Q: What does GGA-PBEsol give for SrAuSnPb (C2/m, no. 12) ((2+2) SL)?
A: The density of states within about 0.4 eV of the Fermi level is 0.383 states/eV per atom.

Q: What does r²SCAN give for ordered NbTiMo0.5W0.5Co (Pma2, no. 28) ((2+2) SL)?
A: The formation energy is -0.08 eV/atom.

Q: What does GGA-PBEsol give for PdPbSe (Pca21)?
A: The calculated band gap is 0.00 eV.

Q: What does HSE give for VCoSi (P63/mmc)?
A: The calculated band gap is 0.00 eV.

Task: estimate the MACE-MPA-0 (machine-learned potential) result for Ta8CuAuGa2 (P422, no. 89) ((1+1) SL).
Answer: formation energy -0.09 eV/atom

Task: estimate the GGA-PBEsol result for NbCoSi (F-43m, no. 216).
Answer: electron effective mass 0.21 m_e

Task: estimate the HSE result for MgZn3Hg2TeSSe4 (Cm, no. 8) ((1+1) SL).
Answer: volume 26.0 Å³/atom

Task: estimate the MACE-MPA-0+D3(BJ) (machine-learned potential) result for ZnSe (P4_2/mnm, no. 136).
Answer: formation energy -0.62 eV/atom
Experimentally, ZnSe (F-43m) has a formation enthalpy of -160 kJ/mol (298 K, thermochemical tables).

Q: What does PET-OMat-S (machine-learned potential) give for IrFe2Co2Ni (P2, no. 3) ((1+1) SL)?
A: The volume is 11.8 Å³/atom.

Q: What does EAM (force field) give for Pt2Mg3Ag3 (R-3m, no. 166) ((2+2) SL)?
A: The volume is 17.8 Å³/atom.

Q: What does HSE give for ordered Cd0.5Hg0.5S (P4/mmm, no. 123) ((3+3) SL)?
A: The calculated band gap is 0.00 eV.

Task: estimate the MS-B86bl result for YScN2 (P4/mmm, no. 123) ((1+1) SL).
Answer: calculated band gap 0.33 eV

Task: estimate the vdW-DF3-opt1 result for PtAuAg2 (R-3m) (1 + 1 superlattice).
Answer: volume 16.3 Å³/atom

Task: estimate the PET-MAD-S 1.6 (machine-learned potential) result for zinc-blende CdSe (F-43m).
Answer: shear modulus (Hill average) 15.18 GPa, Young's modulus (Hill average) 41.19 GPa, elastic constant C11 59.82 GPa, elastic constant C12 42.12 GPa, elastic constant C44 21.78 GPa and Poisson's ratio (Hill average) 0.357
Experiment gives CdSe (F-43m) a Young's modulus of 53 GPa (film, on GaSb (211)B substrate, nanoindentation). Experiment gives CdSe (P63mc) a shear modulus of 15.29 GPa (polycrystal, 295 K, from pulse-echo speeds of sound) and a Poisson's ratio of 0.37.

Q: What does PET-OMat-S (machine-learned potential) give for Ir3SiGe (P2/m) (1 + 1 superlattice)?
A: The formation energy is -0.37 eV/atom.

Q: What does r²SCAN give for chalcopyrite ZnSiSb2?
A: The formation energy is -0.02 eV/atom.